Computed values

According to DFT-PBE, FeMo [No. 221] has a bulk modulus B0 of 217 GPa.
At the DFT-PBEsol level, InGa4N5 [No. 82] shows an effective mass of electrons of 0.12 mₑ.
According to PBE+D3(BJ), Ti2VS2Se4 [No. 156] (+1.5% axial strain along [1-100] at fixed cross-section) has an average nearest-neighbor distance ⟨dNN⟩ of 2.464 Å, a smallest first-neighbour distance of titanium of 2.399 Å and a maximum first-shell Ti–neighbour separation r_max of 2.558 Å.
According to DFT-HSE06, alpha-AgSbS2 [No. 15] has a calculated lowest direct band-gap energy E_dir of 2.267 eV. Experimentally, AgSbS2 (C2/c) has a band gap of 1.7 eV (miargyrite).
According to DFT-r2SCAN, CoNi2Si6 [Immm] (-1% uniaxial strain along [010]) has an a-axis lattice constant of 3.794 Å, a lattice constant b of 5.281 Å, a c lattice constant of 11.39 Å, a calculated density of 5.020 g/cm^3, an average nearest-neighbor distance ⟨dNN⟩ of 2.299 Å and a smallest first-neighbour distance of cobalt of 2.291 Å.
At the DFT-PBEsol level, C [No. 148] (remark: without LO-TO splitting) shows a highest optical phonon frequency at Γ of 1253 cm-1. When C (diamond, Fd-3m) is measured, the highest zone-centre phonon is 1332 cm⁻¹ (single crystal, Raman).
According to DFT-r2SCAN, Sn2GeSiS8 [No. 47] has a DOS near EF (about ±0.4 eV) of 0.100 states/eV per atom.
According to DFT-PBEsol, Si3C [No. 31] has a ΔHf of 0.1 eV per atom.
According to vdW-DF-cx, LiSe2NbO7 [No. 63] has an average volume per atom of 13 Å³ per atom.
At the revTPSS level, Cs2ZrPCl [No. 187] shows a DOS near EF (about ±0.2 eV) of 1.035 states/eV per atom.
According to SCAN, ZnHgCl4 [P-4m2] has a calculated bandgap of 2.6 eV.
According to DFT-PBE, KNaCo4Se4 [C2/m] has an average volume per atom of 19 Å³ per atom.
According to HSE06@PBE, SrCa2F6 [P-3m1] (-1.2% biaxial strain in the (0001) plane) has a calculated lowest direct band-gap energy E_dir of 9.555 eV.
According to DFT (LDA), MgZn3O4 [No. 160] has a calculated lowest direct band-gap energy E_dir of 1.007 eV. Experiment gives Mg0.25Zn0.75O (alloy, wurtzite, P63mc) a band gap of 3.8 eV (film, 300 K, optical absorption).
According to MACE-MPA-0 (machine-learned potential), Bi2IrCoO6 [P4mm] (remark: doubtful: it relaxed to a cell whose proportions differ from the given one's by over 8%) has an average volume per atom of 14 Å³ per atom.
At the DFT-r2SCAN level, ScFeGe [No. 189] (FM) shows a calculated bandgap of 0.0 eV.
At the DFT-PBE level, Al3InN2As2 [No. 156] (22% unlike-species pairs, P3m1 ordering) shows an average volume per atom of 18 Å³ per atom.
At the DFT-PBEsol level, In2AlSb3 [P3m1] shows an average volume per atom of 33 Å³ per atom.
At the r²SCAN+rVV10 level, InB2N2Sb [No. 156] (external pressure of 6 GPa) shows a DOS near EF (about ±0.2 eV) of 0.122 states/eV per atom.
According to DFT-PBEsol, half-Heusler NbFeSb ([001] axis strained uniaxially by +3%) has a calculated density of 8.645 g/cm^3, an average nearest-neighbor distance ⟨dNN⟩ of 2.566 Å, a smallest first-neighbour distance of antimony of 2.566 Å, a maximum first-shell Sb–neighbour separation r_max of 2.566 Å and a strain averaged over the two transverse directions of -0.670 %.
At the DFT-PBEsol level, Mo2Re [No. 69] (+1% biaxial strain parallel to (001)) shows a maximum first-shell Mo–neighbour separation r_max of 2.721 Å and an out-of-plane strain normal to (001) of -0.930 %.
According to r²SCAN+D3(BJ), Ba2PbO4 [Pbam] has an average volume per atom of 18 Å³ per atom. When Ba2PbO4 (I4/mmm) is measured, the volume is 17.44 Å³/atom (diffraction).
At the DFT-PBEsol level, Y2Co2O3S3 [P-4m2] shows a DOS near EF (about ±0.2 eV) of 0.637 states/eV per atom, a spin polarization ratio near the Fermi energy of -34.00 % and a highest spin moment of any atom of 0.502 Bohr magnetons.
According to WC, Fe2Pt3Ni3 [Cmmm] (at 20 GPa) has a calculated bandgap of 0.0 eV.